Calculated properties

Q: What does DFT (r2SCAN) give for Li2AgSn (F-43m)?
A: The V/N is 17.5 Å³/atom.
As measured, it has a volume of 17.58 Å³/atom (diffraction).

Task: estimate the DFT (r2SCAN) result for Ca2SiS4 (Pnma).
Answer: V/N 24.7 Å³/atom

Task: estimate the DFT (r2SCAN) result for MnFe6Sn (Cmmm).
Answer: V/N 13.4 Å³/atom

Q: What does r2SCAN+U give for RbK2GdV2O8 (P-3m1)?
A: The V/N is 16.9 Å³/atom.
In the lab, it shows a volume of 17.03 Å³/atom (diffraction).

Q: What does HSE06+D3 give for γ′-GaSe?
A: The V/N is 23.8 Å³/atom.
Experiment gives GaSe (P63/mmc) a volume of 24.24 Å³/atom (diffraction).

Task: estimate the DFT (r2SCAN) result for ThCoGe2 (Cmcm).
Answer: V/N 18.5 Å³/atom

Task: estimate the hybrid DFT (HSE06) result for GeTa2O6 (C2/c).
Answer: V/N 12.6 Å³/atom

Q: What does r2SCAN+U+rVV10 give for O1-NiO2?
A: The V/N is 9.6 Å³/atom.

Task: estimate the DFT (r2SCAN) result for Ti2GeSi3 (Pmmn).
Answer: V/N 14.7 Å³/atom

Task: estimate the DFT (r2SCAN) result for V2C (P-31m).
Answer: V/N 10.8 Å³/atom
In the lab, V2C (Pbcn) shows a volume of 10.99 Å³/atom (diffraction).

Q: What does HSEsol give for Na4SnO3 (Cc)?
A: The V/N is 16.2 Å³/atom.

Task: estimate the r2SCAN+rVV10 result for Li2MgTiO4 (P2/m).
Answer: V/N 8.9 Å³/atom